Calculated properties

HfZr4S3Se7 (P3m1)
functional: r²SCAN+D3(BJ)
remark: without LO-TO splitting
highest zone-center phonon frequency: 325 cm-1

Ba₂CaTe₃ (P-3m1)
functional: SevenNet-l3i5 (machine-learned potential)
elastic constant C44: 17.25 GPa
Poisson's ratio (Hill average): 0.300
longitudinal speed of sound in a polycrystal: 3.169 km/s
transverse speed of sound in a polycrystal: 1.693 km/s
elastic Debye temperature: 164.6 K

Al₂S₃ (I4₁md)
functional: DD-r²SCANH
calculated smallest direct gap: 5.250 eV
measured: Al2S3 (P61): band gap = 4.1 eV

CsNaPH (P3m1)
functional: rMGGAC
mean electron effective mass: 0.42 m_e

MnPtH₆ (R-3)
functional: PBEsol
shear modulus (Hill average): 18.55 GPa
Young's modulus (Hill average): 48.24 GPa
elastic constant C11: 69.04 GPa
elastic constant C12: 18.64 GPa
elastic constant C13: 24.06 GPa
elastic constant C33: 95.81 GPa

Mg₄ZnSe₅ (R3m)
functional: SevenNet-l3i5 (machine-learned potential)
formation energy: -1.13 eV/atom

AuPt2Sn (P4/mmm)
functional: PBEsol
calculated band gap: 0.00 eV

MoN (P6₃/mmc)
functional: r2SCAN
remark: without LO-TO splitting
highest zone-center phonon frequency: 600 cm-1

PbHgS2 (C2/m)
functional: LDA
highest zone-centre vibration of the computed cell: 233.4 cm⁻¹

CaAg (Cmcm)
functional: PBEsol
lowest optical phonon at the zone centre (negative if imaginary): 77.47 cm⁻¹
electron-phonon coupling constant λ: 0.232
electrons' mean free path at 300 K: 15.00 nm

CuVO₃ (Cmcm)
functional: PBEsol+DMFT
calculated band gap: 0.00 eV

Y4Si3Ge5 (C2)
functional: PET-OMAD-S (machine-learned potential)
formation energy: -0.60 eV/atom

WRu₂Si (P4/mmm)
functional: LDA
lowest optical phonon at the zone centre (negative if imaginary): 140.2 cm⁻¹

AlB2-type ScB₂ (P6/mmm)
functional: LDA
volume: 9.6 Å³/atom
measured: volume = 10.08 Å³/atom (diffraction)

AlNbO₄ (F-43m)
functional: optB88-vdW
bulk modulus: 90 GPa

herzenbergite (SnS), biaxially strained by +3% in the (001) plane
functional: HSE06
lowest optical phonon at the zone centre (negative if imaginary): 32.45 cm⁻¹

La₃CaMg₂ (P4/mmm)
functional: r2SCAN
remark: doubtful
phonon-limited resistivity at 300 K: 77.0 μΩ cm

KZn₄P₃ (R-3m)
functional: HSE06
volume: 20.3 Å³/atom
measured: volume = 20.19 Å³/atom (200 K, diffraction)

Sr₃CuAg₂As₃ (R32), biaxially strained by -1% in the (10-10) plane
functional: HSE12s
density of states within about 0.2 eV of the Fermi level: 0.051 states/eV per atom
energy relative to the unstrained cell: 1.743 meV/atom
mean in-plane stress, positive in tension: -1.159 GPa

half-Heusler ErPtBi
functional: LDA+U+SOC
remark: doubtful: the cells may be in different spin or electronic states, so their differences needn't come from the stated change
density of states within about 0.2 eV of the Fermi level: 1.021 states/eV per atom
largest orbital moment on one atom, in size: 4.859 μB

Cs₂Li₃I₅ (C2/m), under an applied pressure of 8 GPa
functional: PBEsol
longest distance from Li to its first shell of neighbours: 3.044 Å
change in volume: -25.92 %

Zr3PdAu5Al3 (Imm2)
functional: HSEsol+SOC
calculated band gap: 0.00 eV

VMoSSe₃ (P3m1)
functional: PBEsol
net magnetic moment: 0.14 μB/atom

SrMgSbH (P3m1)
functional: r2SCAN
hole mass (harmonic mean over directions): 0.455 m_e

CsK₄H₅ (C2/m), biaxially strained by -1.5% in the (001) plane
functional: sX-LDA
calculated band gap: 3.18 eV

Pb2Sn2S3Te (Pmmm)
functional: PBEsol
highest zone-centre vibration of the computed cell: 221.2 cm⁻¹

BaCl₄ (P-1)
functional: HSE06+BSE
binding energy of the lowest direct exciton: 2.065 eV
energy of the lowest bright exciton: 3.205 eV

Zn₅STe₄ (I-4)
functional: HSE06
calculated smallest direct gap: 2.229 eV
hole mass (harmonic mean over directions): 0.276 m_e
shear modulus (Hill average): 25.95 GPa
Young's modulus (Hill average): 66.71 GPa
elastic constant C11: 80.90 GPa
elastic constant C12: 34.02 GPa

Sr2YAgF8 (I4/mmm)
functional: HSE06
volume: 15.5 Å³/atom

SiGe₈C (R3m)
functional: SCAN+rVV10
density of states within about 0.2 eV of the Fermi level: 0.061 states/eV per atom

Al₂Zr₂O₇ (Fd-3m)
functional: MACE-MPA-0 (machine-learned potential)
lowest optical phonon at the zone centre (negative if imaginary): -299.0 cm⁻¹

TaRhIrAl (Pmmm)
functional: HSE06
density of states within about 0.2 eV of the Fermi level: 0.442 states/eV per atom
mean Fermi velocity: 5.294 10⁵ m/s